First-principles data

r²SCAN+D3(BJ) run on VSnS2Se2 [P-3m1], Sb substituting for Sn, 1 in 4 finished: mean density of states in a window of roughly ±0.4 eV centred on EF = 0.399 states/eV per atom, spin polarization ratio near the Fermi energy = 66.50 %, total spin magnetic moment of the cell = 4.432 μ_B, largest atomic spin magnetic moment = 1.425 μ_B
GGA-PBEsol run on Sr2OTe [Cmcm, no. 63], (110) surface plane, 4.1 Å film finished: valence band maximum below the vacuum level = 3.8 eV
r²SCAN run on Ga2Co2Ir2FeMn [P-4m2, no. 115] finished: mean density of states in a window of roughly ±0.4 eV centred on EF = 0.414 states/eV per atom, spin polarization ratio near the Fermi energy = 10.64 %, largest atomic spin magnetic moment = 3.467 μ_B
HSE run on YCaS2 [C2/m, no. 12] finished: calculated band gap Eg = 0.0 eV
rev-vdW-DF2 run on Mo3TaS7Te [P3m1, no. 156], neutral interstitial Mo, 36-atom cell finished: mean density of states in a window of roughly ±0.4 eV centred on EF = 0.278 states/eV per atom
r²SCAN+rVV10 run on Cu2Ni5Ti [I4/mmm, no. 139], (100) surface plane, 9.0 Å film finished: mean density of states in a window of roughly ±0.2 eV centred on EF = 0.762 states/eV per atom
HISS run on monoclinic nickel tungstate (remark: not the ground state) finished: calculated largest Eg near the Fermi energy = 4.552 eV, calculated gap between the highest occupied and lowest unoccupied levels = 4.552 eV, largest atomic spin magnetic moment = 1.782 μ_B; vs measured: band gap 2.97 eV (wolframite), ordered moment 2.25 μB (for Ni, by neutron diffraction, on a single crystal)
mBEEF run on MoNbSi [Pnma, no. 62], neutral Si vacancy, 24-atom cell, from the pure elements (remark: doubtful: it includes the strain energy of another functional's geometry) finished: E_form = 3.1 eV